First-principles data

With PBE, we obtain for ZnV2O6 (C2) (remark: doubtful) an electron effective mass m* of 3.57 m_e.

Calculations on GeZrO4 (P21/m) (+2% uniaxial strain along [010]) with rigid-ion Morse (force field) (remark: doubtful: it relaxed to a cell whose proportions differ from the given one's by over 8%) yield a volume per atom of 11.9 A^3/atom. Experimentally, unstrained GeZrO4 (I41/a) has a volume of 10.41 Å³/atom (diffraction).

With PET-OMAD-S+D3(BJ) (machine-learned potential), we obtain for Li8HfO6 (R-3) (-2.4% biaxial strain in the (11-20) plane) a volume per atom of 8.1 A^3/atom.

With AM05, we obtain for trigonal ordered Mg0.25Cd0.5Zn0.25O (P3m1, No. 156) (remark: doubtful: it includes the strain energy of another functional's geometry) a ΔH_f of -1.48 eV/atom.

Calculations on tetragonal Ca2CuO2Cl2 (I4/mmm, No. 139) ((001) biaxial strain, ε = +2%) with LDA (remark: doubtful) yield an out-of-plane strain normal to (001) of -1.935 %.

Calculations on Au2Ag7Sn3 (Amm2) with PET-OMAD-S (machine-learned potential) yield a volume per atom of 18.8 A^3/atom.

Calculations on tetragonal Fe2RhNi (P4/mmm, No. 123) (uniaxial strain ∥ [001]: -0.75%) with PBE yield a total magnetic moment per atom of 1.88 μ_B/atom.

With PBEsol, we obtain for tetragonal K2MgH4 (I4/mmm, No. 139) (remark: without LO-TO splitting) a highest optical phonon frequency at Γ of 1192 cm^-1.

Calculations on hexagonal TiMoS4 (P-6m2, No. 187) (uniaxial strain ∥ [1-100]: +0.75%) with LDA (remark: doubtful: the average over energy may be far from the value at the Fermi level itself, and can even change the other way) yield a density of electronic states g(E) within roughly 0.2 eV on either side of the Fermi level of 0.233 states/eV per atom.

Calculations on monoclinic ordered Na0.5Li0.5MoO2 (C2/m, No. 12) ((100) biaxial strain, ε = -1.6%) with PBEsol yield a volume per atom of 9.6 A^3/atom.

Calculations on RhPd (P4/mmm) (on the lattice of CoPd) with AM05 yield a density of electronic states g(E) within roughly 0.2 eV on either side of the Fermi level of 1.512 states/eV per atom and a mean Fermi velocity ⟨v_F⟩ of 4.014 10⁵ m/s.

Calculations on Al2PCl2Br (P2/m) (+3% shear strain between [001] and [010]) with LDA yield an energy difference ΔE with respect to the unstrained lattice of 0.847 meV per atom and a tangential stress of 0.366 GPa.

Calculations on rhombohedral LaYAl2O6 (R32, No. 155) (uniaxial strain ∥ [0001]: -2%) with PBE yield a unit-cell edge length a of 5.382 Å, a length of lattice vector c of 12.74 Å, a crystallographic density D_x of 5.888 g/cm^3, a mean nearest-neighbour distance of 1.998 Å, a shortest La–X distance (X in the first shell) of 2.409 Å and a largest La–ligand distance in the first coordination shell of 2.409 Å.

Calculations on MgO (Fm-3m) (-2.4% biaxial strain in the (111) plane) with RPBE yield an energy difference ΔE with respect to the unstrained lattice of 13.33 meV per atom and a mean biaxial stress (tension positive) of -9.075 GPa.

With PBE, we obtain for Co2NiSi6 (Immm) (at 20 GPa) a volume per atom of 11.8 A^3/atom.

Calculations on In3AlN4 (Pc) (+1% biaxial strain in the (001) plane) with GFN1-xTB (tight binding) yield a volume per atom of 16.2 A^3/atom.